DFT results

Formula & Symmetry & System & Theory & Remark & Result & measured \\
\hline
Li$_{2}$CdGeS$_{4}$ & #31 & - & revPBE & - & formation energy -0.83 eV/atom & - \\
berndtite (SnS$_{2}$) & #164 & - & r²SCAN+D3 & - & highest phonon at Γ with LO-TO splitting 360 cm⁻¹ & - \\
K$_{2}$CuIn$_{3}$Se$_{6}$ & #15 & based on the r²SCAN-rVV10 crystal structure & HSE06 with spin-orbit coupling & - & calculated band gap 1.76 eV & - \\
paramelaconite (Cu$_{4}$O$_{3}$) & - & - & vdW-DF-cx & - & volume 11.9 Å³/atom & volume = 12.09 Å³/atom (diffraction) \\
transjordanite (Ni$_{2}$P) & - & - & HSE06+D3 & - & magnetic moment 0.00 μB/atom & - \\
RhPb & P6/mmm & - & AM05 & - & volume 20.5 Å³/atom & volume = 20.61 Å³/atom (diffraction) \\
H$_{4}$B$_{2}$O$_{4}$ & #14 & - & revTPSS & it relaxed far from the starting structure & formation energy -1.26 eV/atom & H4B2O4 (phase not stated): formation enthalpy = -1410 kJ/mol (single crystal, 298.15 K, solution reaction calorimetry) \\
aragonite-type PbCO$_{3}$ & - & - & vdW-DF2 & - & formation energy -1.54 eV/atom & formation enthalpy = -700 kJ/mol (cerussite, 298 K) \\
L12 LaPd$_{3}$ & #221 & - & PBEsol & - & formation energy -0.79 eV/atom & - \\
LiSrAl$_{3}$N$_{4}$ & #2 & - & AM05 & - & volume 11.5 Å³/atom & - \\
CoP & Pnma & - & BLYP & - & formation energy -0.39 eV/atom & formation enthalpy = -146 kJ/mol (298 K) \\
monazite-type LaVO$_{4}$ & - & - & HSE06+D3 & - & calculated band gap 5.30 eV & optical gap = 3.4 eV (roughly, from a Tauc plot that assumes an indirect gap, at room temperature, by diffuse reflectance, on a polycrystal) \\